- LaIr2B2 (space group Fddd, #70): r2SCAN+rVV10 formation energy per atom -0.83 eV per atom
- Au4AgSn3 (space group Pmm2), -1% uniaxial strain along [001]: rSCAN density of states N(E) averaged over approximately E_F ± 0.2 eV 0.365 states/eV per atom
- B2S3 (space group Cmc21): r2SCAN+D3(BJ) atomic volume 14.1 Å³/atom; vs measured: B2S3 (P21/c): volume 20.04 Å³/atom (diffraction)
- zinc monoselenide (space group P42/mnm, #136): rev-vdW-DF2 calculated bandgap 1.26 eV; vs measured: ZnSe (F-43m): band gap 2.7 eV (bulk)
- BaAl4Ge2Si (space group P4/mmm, #123): SevenNet-l3i5 (machine-learned potential) (remark: doubtful: it relaxed to a cell whose proportions differ from the given one's by over 8%) C44 5.71 GPa, Poisson's ratio ν_H in the Hill approximation 0.413, polycrystalline longitudinal sound velocity 3.446 km/s, polycrystalline transverse sound velocity 1.323 km/s, elastic Debye temperature θ_D 158.2 K
- ordered Sn0.5Ge1.5O3 (space group R3, #146), pressurized to 0.5 GPa: optB88-vdW atomic volume 14.4 Å³/atom
- Bi2O2Te (space group Fmmm): DFT (LDA) density of states N(E) averaged over approximately E_F ± 0.4 eV 0.071 states/eV per atom
- Rb2CdZnP2 (space group P-6m2): DFT (LDA) calculated bandgap 0.15 eV
- magnesium zirconium trioxide (space group Imma, #74): DFT-HSE06 calculated bandgap 4.78 eV
- HfAl2Si (space group I-4m2, #119): DFT-PBEsol ρ × λ parallel to the c axis 29.98 10⁻¹⁶ Ω m²
- Nb5Cr (space group Cmmm, #65), (010) biaxial strain, ε = -3.6%: DFT-PBEsol min. optical phonon freq. at Γ (imag. as negative) 119.2 cm^-1
- K2ZrH6 (space group P-62m, #189): HLE16 effective mass of electrons 1.63 m_e
- BiSbOS2 (space group Ima2, #46): SevenNet-0 (machine-learned potential) (remark: without LO-TO splitting) highest phonon wavenumber at q = 0 (without LO–TO splitting) 453 cm^-1
- AgCu (space group Pm-3m): DFT (LDA) atomic volume 13.5 Å³/atom
- ordered CuIn0.5Ga0.5S2 (space group I-4, #82), sheared by +3.6% between the [001] and [110] axes: DFT-r2SCAN (remark: without LO-TO splitting) highest phonon wavenumber at q = 0 (without LO–TO splitting) 343 cm^-1
- ordered Zr0.5Ti0.5O2 (space group I41md, #109): DFT (LDA) calculated bandgap 2.31 eV; vs measured: Zr0.5Ti0.5O2 (alloy, Pbcn): band gap 3.65 eV (diffuse reflectance at room temperature)